compound; space group; experimental value; method; result
orthorhombic Ga3SiCN3; Pmn21; -; r²SCAN; net magnetization 0.0 μB/atom
γ-zirconium monohydride(201); -; -; r²SCAN; electron work function 3.5 eV
AgSn2Sb3; P-3m1; -; r2SCAN, from the optical spectrum; free-carrier plasma frequency ω_p 7.17 eV
ilmenite-type silver antimonate; -; optical gap = 2.5 eV (at room temperature, by spectroscopic ellipsometry, on a pressed pellet); r2SCANh; calculated band gap 1.6 eV
MnGa4; Im-3m; -; r2SCAN+DMFT at 600 K with a fixed double counting; relative resistivity variation (assumed scattering rate 1/τ → 0.1/τ) 70 %
monoclinic HfMoO4(201); C2/m; -; PBEsol; surface energy 1.6 J m-2
tetragonal silver orthosilicate; P42/n; -; r²SCAN; "κ_lat along the a axis at room temperature from the phonon Boltzmann equation in r2SCAN 1.15 W/m-K; r2SCAN lattice thermal conductivity κ_L in the b direction at room temperature from the phonon Boltzmann equation 1.15 W/m-K; κ_L,c(300 K) from DFT (r2SCAN) + phonon BTE 0.83 W/m-K; κ-weighted median phonon MFP (r2SCAN, BTE, 300 K) 3.4 nm; isotope-pure κ_ph at room temperature, averaged over directions (BTE, r2SCAN) 1.05 W/m-K; Γ_4ph/Γ_total of heat-carrying phonons at room temperature (r2SCAN, BTE) 21.1 %"
rhombohedral Sn2Te3; R-3; -; rev-vdW-DF2; calculated band gap of the free-standing monolayer 0.57 eV